Simulation summary

[r2SCAN+rVV10] CdSrK2Sb2 (#26): mean Bader charge on potassium atoms = 0.72 e, mean Bader charge on strontium atoms = 1.40 e, mean Bader charge on cadmium atoms = 0.13 e, mean Bader charge on antimony atoms = -1.49 e
[r2SCAN+rVV10] Np3PaRb3S8 (#166): main component V_zz of the EFG tensor at Rb = -5.34 ×10²¹ V/m², η of the EFG at Rb = 0.39, Rb quadrupolar coupling constant C_Q (absolute value) = 17.2 MHz, highest NQR transition frequency for Rb = 8.83 MHz
[r2SCAN] CoLaGe2 (#63): formation enthalpy = -0.66 eV/atom
[r2SCAN] Cu4Yb3Ge4 (#71): magnetization M = 0.09 μB/atom
[r2SCAN+rVV10] antifluorite ReK2Br6: cell volume per atom = 30.4 Å³/atom; vs expt.: volume 31.65 Å³/atom (diffraction)
[r2SCAN] IrCo2Mo (#63): average atomic basin volume of molybdenum from Bader analysis = 12.4 Å³, average atomic basin volume of cobalt from Bader analysis = 10.5 Å³, average atomic basin volume of iridium from Bader analysis = 17.1 Å³
[r2SCAN+rVV10] Sr3In4Bi4 (Immm): ⟨ε_2^inter⟩ (800–2500 nm) = 29
[r2SCAN shifted to the HSE06 gap] SrKB5O9 (#14): static index of refraction (electronic only) = 1.57, clamped-ion dielectric permittivity ε(∞) = 2.46, n(589 nm) = 1.58, long-wavelength Δn = 0.038, birefringence value (Δn) at λ = 589 nm = 0.039, Abbe number (ν_d) = 81
[r2SCAN+rVV10] C6ON2S4F (#36): average atomic basin volume of carbon from Bader analysis = 7.8 Å³, average atomic basin volume of oxygen from Bader analysis = 16.1 Å³, average atomic basin volume of nitrogen from Bader analysis = 14.6 Å³, average atomic basin volume of sulfur from Bader analysis = 21.5 Å³, average atomic basin volume of fluorine from Bader analysis = 13.8 Å³
[r2SCAN+rVV10] 1T-TiS2 (P-3m1): mean Bader charge on titanium atoms = 1.86 e, mean Bader charge on sulfur atoms = -0.93 e
[r2SCAN] TlVO3 (Pbcm): electron effective mass = 6.20 m_0
[r2SCAN] YScTa2Ge2 (P4mm): Drude plasma frequency = 3.48 eV, root-mean-square Fermi velocity = 5.08 ×10⁵ m/s, λ × ρ_0 = 22.4 ×10⁻¹⁶ Ω m², smallest principal plasma frequency = 2.11 eV, largest intraband plasma frequency = 3.99 eV, ρ_0λ along the best axis = 17.9 ×10⁻¹⁶ Ω m²
[r2SCAN] ZnTi3B4 (#47): C11 = 513 GPa, C12 = 101 GPa, C13 = 86.3 GPa, C22 = 364 GPa, C23 = 126 GPa, C33 = 328 GPa
[r2SCAN] PaPuS3 (Pnma): Drude plasma frequency = 0.98 eV, root-mean-square Fermi velocity = 1.59 ×10⁵ m/s, λ × ρ_0 = 99.4 ×10⁻¹⁶ Ω m², smallest principal plasma frequency = 0.84 eV, largest intraband plasma frequency = 1.08 eV, ρ_0λ along the best axis = 85.3 ×10⁻¹⁶ Ω m²
[r2SCAN+rVV10] ThAgFrTe3 (#63): VBM-referenced center of mass of the occupied Te 5s partial DOS = -10.35 eV, tellurium 5p occupation number per atom = 4.6, VBM-referenced center of mass of the occupied Te 5p partial DOS = -1.76 eV
[r2SCAN] RuCrVTa (#99), Ru-99 Moessbauer spectrometry: Ru IS vs. Ru metal = 0.06 mm/s, eQV_zz(Ru) = -0.12 mm/s, main component V_zz of the EFG tensor at Ru = -1.59 ×10²¹ V/m², η of the EFG at Ru = 0.00
[r2SCAN shifted to the HSE06 gap with spin–orbit coupling] Tl3La2BiS6 (C2/m): n_b(589 nm) = 3.53, refractive index at 589 nm in a direction 53° from the a axis = 3.58, principal refractive index at 589 nm (axis inclined 35° to c) = 3.73
[r2SCAN+rVV10] PuGaBa2S5 (#36): barium 5p occupation number per atom = 6.0, VBM-referenced center of mass of the occupied Ba 5p partial DOS = -12.90 eV, gallium 4s occupation number per atom = 1.0, VBM-referenced center of mass of the occupied Ga 4s partial DOS = -8.41 eV, gallium 4p occupation number per atom = 1.7, plutonium 6d occupation number per atom = 2.1
[GW (G0W0 from r2SCAN)] cubic double perovskite WMgSr2O6: theoretical band gap E_g = 4.91 eV; vs expt.: WMgSr2O6 (I4/m): band gap 3.6 eV (powder, diffuse reflectance)
[r2SCAN] Nb7BaO9 (#123) (remark: metallic, and in good metals electrons carry most of the heat): electronic thermal conductivity LσT at 300 K (Wiedemann–Franz) = 20 W/mK, K/G = 1.65, longitudinal speed of sound = 7.45 km s⁻¹, shear sound velocity = 4.32 km s⁻¹, average elastic wave velocity v_m = 4.79 km s⁻¹, Debye characteristic temperature = 608 K, minimum phonon thermal conductivity = 1.6 W/mK
[r2SCAN+U] PuNaGe2Br8 (#2): abs(m_spin) on Pu (SOC) = 4.64 μ_B, net spin moment μ_S from a spin-orbit calculation = 4.85 μB per formula unit
[r2SCAN] URhGa (P-62m): Drude plasma frequency = 1.37 eV, root-mean-square Fermi velocity = 1.30 ×10⁵ m/s, λ × ρ_0 = 38.4 ×10⁻¹⁶ Ω m², smallest principal plasma frequency = 1.34 eV, largest intraband plasma frequency = 1.42 eV, ρ_0λ along the best axis = 35.7 ×10⁻¹⁶ Ω m²
[r2SCAN+U] UMnO4 (#74): hole effective mass along the c axis = 0.79 m_0, m_h* along b = 1.7 m_0, hole effective mass along a = 3.2 m_0
[r2SCAN] Zn3Ag8Ba3 (#71): CIE L* = 85, CIE 1976 a* coordinate = 1, CIE 1976 b* coordinate = 2, C* (CIELAB color) = 2